According to GFN1-xTB (tight binding), Al4PAs3 in #25 has a bulk modulus of 68 GPa.
At the MACE-MPA-0 (machine-learned potential) level, NbRuIrCo in #47 shows a bulk modulus of 280 GPa.
According to EAM (force field), FeCo2Ni in #12 has a bulk modulus of 163 GPa.
At the PET-MAD-S 1.6 (machine-learned potential) level, ZnTi in Pm-3m (on the lattice of ZnLi) shows a bulk modulus of 139 GPa.
According to DFT (PBEsol), CoTi in #221 has a bulk modulus of 178 GPa. Experiment gives it a bulk modulus of 154 GPa.
According to SevenNet-0 (machine-learned potential), SnHfSi2O8 in #5 has a bulk modulus of 30 GPa.
At the PET-OMAD-S (machine-learned potential) level, TiTaNbRu3 in #25 shows a bulk modulus of 232 GPa.
According to DFT (PBE), rock-salt LaTe in Fm-3m has a bulk modulus of 55 GPa. Measurements on it find a bulk modulus of 55 GPa.
At the PET-OMat-S (machine-learned potential) level, YIn5N6 in #12 shows a bulk modulus of 165 GPa.
According to GFN1-xTB (tight binding), Pb4SnTe5 in #139 has a bulk modulus of 97 GPa.
At the DFT (PBE) level, Si3C in #115 shows a bulk modulus of 122 GPa.
According to SevenNet-l3i5 (machine-learned potential), SZO in #221 (at 12 GPa) has a bulk modulus of 200 GPa. In the lab, SrZrO3 (Pnma) at ambient pressure shows a bulk modulus of 157 GPa (powder, quoted from McKnight et al. and Knight and Bull).
According to optB88-vdW, Ti3AuC in Pm-3m has a bulk modulus of 175 GPa.
At the PET-OMat-S (machine-learned potential) level, A-type yttria in #164 shows a bulk modulus of 141 GPa. When Y2O3 (cubic, Ia-3) is measured, the bulk modulus is 150 GPa.
According to DFT (PBE), FeSi-type osmium monosilicide has a bulk modulus of 223 GPa.
At the PET-MAD-S 1.6 (machine-learned potential) level, GaAlPBi in Pmm2 shows a bulk modulus of 57 GPa.
At the PET-OMat-S (machine-learned potential) level, Re3Mn3Pt2 in #187 shows a bulk modulus of 265 GPa.
According to PET-OMAD-S (machine-learned potential), GaBN2 in P3m1 has a bulk modulus of 241 GPa.
According to MACE-MPA-0 (machine-learned potential), GeSi2C2Sn in Imm2 has a bulk modulus of 86 GPa.
At the DFT (PBEsol) level, fluorite CdF2 in Fm-3m shows a bulk modulus of 110 GPa. In experiments on it, the bulk modulus is 100.56 GPa (fluorite, 295 K, isothermal, ultrasonic pulse).
At the PET-OMAD-S (machine-learned potential) level, Sc6AlB2Sb in #123 shows a bulk modulus of 82 GPa.
At the DFT (PBE) level, Cu3Au-type Pt3Ni shows a bulk modulus of 251 GPa.
According to rev-vdW-DF2, BiSbSe3 in #160 has a bulk modulus of 37 GPa.
According to DFT (PBE), TiYAl2O6 in Imm2 has a bulk modulus of 183 GPa.